We ran r2SCAN+U on trigonal BaMg2V2O8 (P-3, #147) and found that its bulk elastic modulus is 68 GPa. When the (010) surface of C6H5N3 (Pna21) is calculated with DFT (r2SCAN), the specific surface energy is 0.08 J/m2. When cubic HgIn2O4 (Fd-3m, #227) is calculated with hybrid DFT (HSE06), the theoretical min. direct gap is 1.68 eV and the theoretical band gap with SOC is 1.57 eV. We ran DFT (r2SCAN) on orthorhombic Mn2Fe3Co6Ge (Immm, #71) and found that its shear modulus is 119 GPa and its Young modulus is 299 GPa. When hexagonal InNbS2 (P-6m2, #187) is calculated with r2SCAN+rVV10, for its lowest face, the surface formation energy per unit area is 0.43 J/m2 and the work function Φ is 3.83 eV. We ran DFT (r2SCAN) on a (010)-oriented Sr2PbO4-type Cd2SnO4 surface and found that its EA (semi-local DFT) is 5.15 eV and its IE (semilocal DFT) is 6.27 eV. When tetragonal AgIn2AsS2 (I-4m2, #119) is calculated with r2SCAN+rVV10, the bulk elastic modulus is 61 GPa. When tetragonal HgP2 (P4_32_12, #96) is calculated with DFT (r2SCAN), the ΔHf is -0.01 eV/atom. When Mg2P2Se6 (R-3) is calculated with vdW-DF-cx, the net magnetic moment μ is 0.00 μB per atom. When tetragonal Ti2SnO6 (P4_2/mnm, #136) is calculated with DFT (r2SCAN), the Wulff-shape surface energy Σγ_hkl A_hkl/ΣA_hkl is 0.95 J/m2, the area fraction of the dominant facet family in the Wulff shape is 66 %, the Wulff shape flatness is 1, the equilibrium crystal shape (ECS) elongation is 1.74, the ECS sphericity is 0.85 and the ΔEf (5 nm particle) is -2.710 eV/atom. We ran DFT (r2SCAN) on AlB2-type ZrB2 (P6/mmm) and found that its equilibrium crystal shape (ECS) elongation is 1, its Wulff shape flatness is 1, its Wulff-shape surface energy Σγ_hkl A_hkl/ΣA_hkl is 3.08 J/m2, its ΔEf (5 nm particle) is -0.811 eV/atom, its ECS sphericity is 0.94 and its {0001} Wulff area fraction is 0.0 %. We ran r2SCAN+D4 on rhombohedral BiScTe3 (R3m, #160) and found that its shear modulus is 19 GPa and its Young modulus is 47 GPa. We ran the study of doping limits (r2SCAN, against HSE06's band edges) on tetragonal AgHg2GaTe4 (I-42m, #121) and found that its depth of the n-type pinning level below the bottom of the conduction band is -0.23 eV and its p-type Fermi level limit above Ev is 0.15 eV. When a (110)-oriented cubic V6CoSi surface (Pm-3, #200) (spin-paired calculation) is calculated with DFT (r2SCAN), the vacuum work function is 4.18 eV. We ran DFT (r2SCAN) on a (11-21)-oriented hexagonal LaPt5 surface (P6/mmm, #191) and found that its vacuum work function is 4.61 eV. We ran DFT (r2SCAN) on the (011) face of triclinic KCa2Si3O8(OH) (P-1, #2) and found that its specific surface energy is 0.79 J/m2. When hexagonal Zr3CdC2 (P6_3/mmc, #194) is calculated with DFT (r2SCAN), the ΔHf is -0.78 eV/atom. We ran DFT (r2SCAN) on the (110) surface of A15 V3Ge (Pm-3n) and found that its specific surface energy is 2.37 J/m2. When Pm2InTe (Cmcm) is calculated with DFT (r2SCAN), the density ρ is 7.16 g/cm3, the ΔE vs. competing phases is -16 meV/atom and the density of states at the Fermi level is 0.50 per eV per atom. When monoclinic Fe4Al13 is calculated with DFT (r2SCAN), the ΔHf is -0.22 eV/atom. We ran r2SCANh on triclinic LiGeSbTe3 (P1, #1) and found that its theoretical bandgap energy is 0.82 eV. When the (10-11) surface of YCo3B2 (P6/mmm) (no spin) is calculated with RPBE, the vacuum work function is 3.79 eV. We ran r2SCAN+U on monoclinic Li4Cr2Ti3V3O16 (Cm, #8) and found that its density ρ is 4.07 g/cm3 and its ΔE vs. competing phases is 29 meV/atom. We ran DFT (r2SCAN) on Co23Rh24PdAs24 (Pm) and found that its density ρ is 10.15 g/cm3, its ΔE vs. competing phases is 120 meV/atom, its E_coh per atom is 4.59 eV/atom and its density of states at the Fermi level is 0.52 per eV per atom. When orthorhombic MnCo2Al8 (Cmmm, #65) is calculated with DFT (r2SCAN), the net magnetic moment μ is 0.27 μB per atom. We ran r2SCAN+rVV10 on spinel MgSc2Se4 (Fd-3m) and found that its theoretical bandgap energy is 1.50 eV. Measurements on it find a band gap of 2.3 eV (powder, optical absorption). When a (310)-oriented orthorhombic RuNbO4 surface (Cmmm, #65) is calculated with r2SCAN+rVV10, the specific surface energy is 1.37 J/m2. When orthorhombic LaMg5Ga2 (Amm2, #38) is calculated with r2SCAN+rVV10, the density ρ is 3.64 g/cm3, the ΔE vs. competing phases is 131 meV/atom, the E_coh per atom is 2.62 eV/atom and the density of states at the Fermi level is 0.39 per eV per atom. We ran r2SCAN+rVV10 on tetragonal LaPdIn5 (P4/mmm, #123) and found that its mean atomic volume is 24.3 A^3/atom. We ran DFT (r2SCAN) on NiAs-type AlAs (P63/mmc) and found that its density ρ is 4.68 g/cm3, its ΔE vs. competing phases is 318 meV/atom, its E_coh per atom is 3.54 eV/atom and its density of states at the Fermi level is 0.14 per eV per atom. Experiment gives AlAs (F-43m) a cohesive energy of 3.78 eV per atom (bulk 3D crystal). Experiment gives AlAs (phase not stated) a density of 3760 kg/m³, or 3.76 g/cm³ (4 K). When a (111)-oriented cubic Cr2Ir surface (Fd-3m, #227) (spin-paired calculation) is calculated with DFT (r2SCAN), the specific surface energy is 3.73 J/m2. When monoclinic GaB15Se16 (Cm, #8) is calculated with r2SCAN+D4, the net magnetic moment μ is 0.00 μB per atom.